When Nb7Ni6 mu phase is calculated with r2SCAN + spin-orbit coupling, the nickel orbital moment m_orb for S ∥ c is 0.016 μ_B and the orbital moment per Ni atom (M ∥ a) is 0.011 μ_B.

When Eu2IBr3 (P63mc) is calculated with r2SCAN + spin-orbit coupling, the iodine orbital moment m_orb for S ∥ c is 0.004 μ_B and the orbital moment per I atom (M ∥ a) is 0.004 μ_B.

We ran r2SCAN meta-GGA on MoMnSb (F-43m) and found that its universal anisotropy index A^U is 1.3.

We ran r2SCAN with HSE06 band edges on W on the Y site (WY) in Y6WO12 (R-3) (in the growth limit that most favours this defect) and found that its defect formation energy E^f for a mid-gap Fermi level is -1.57 eV.

We ran r2SCAN meta-GGA on 193Ir Mössbauer spectroscopy of LaIrGa5 (P4/mmm) and found that its QS(Ir) is 0.32 mm/s, its electric field gradient V_zz at Ir is 2.08 ×10²¹ V/m² and its Ir quadrupolar asymmetry parameter η_Q is 0.00.

We ran r2SCAN + spin-orbit coupling on CrAl2 (Pnma) and found that its MAE density is 0.0004 MJ/m³ and its E_MAE is 0.0001 meV per magnetic atom.

When Cu2F5 (C2/c) is calculated with r2SCAN shifted to the HSE06 gap, the refractive index n (λ = 589 nm) is 1.36.

We ran r2SCAN + spin-orbit coupling on CrMnNi14 (P4/mmm) and found that its chromium orbital moment m_orb for S ∥ c is -0.009 μ_B, its manganese orbital moment m_orb for S ∥ c is 0.012 μ_B, its orbital moment per Cr atom (M ∥ a) is -0.009 μ_B and its orbital moment per Mn atom (M ∥ a) is 0.014 μ_B.

When LaVO4 (P21/c) (on the r2SCAN structure) is calculated with G0W0 from r2SCAN, plus r2SCAN's shift by spin-orbit coupling, the calculated energy gap is 5.49 eV. Experimentally, it has a band gap of 3.4 eV (monoclinic monazite, powder, 300 K, diffuse reflectance).

When a Zn-site vacancy (VZn) in wurtz-stannite Ag2ZnSiS4 is calculated with HSE06 hybrid DFT, the acceptor level (0/−) above E_v is 0.64 eV and the acceptor level (0/−) below E_c is 1.90 eV.

When V2Co2Pd (P4/mbm) is calculated with r2SCAN meta-GGA, the mean spins by Hirshfeld partitioning (Co) is 0.69 μB.

When LiCr3Cl8 (R-3m) is calculated with r2SCAN meta-GGA, the Curie point temperature is 91 K, the mean-field transition temperature T_MF is 115 K, the paramagnetic Curie–Weiss temperature is 115 K, the magnon bandwidth is 23 meV, the spin-wave stiffness coefficient is 75 meV Å² and the exchange stiffness is 1.3 pJ/m.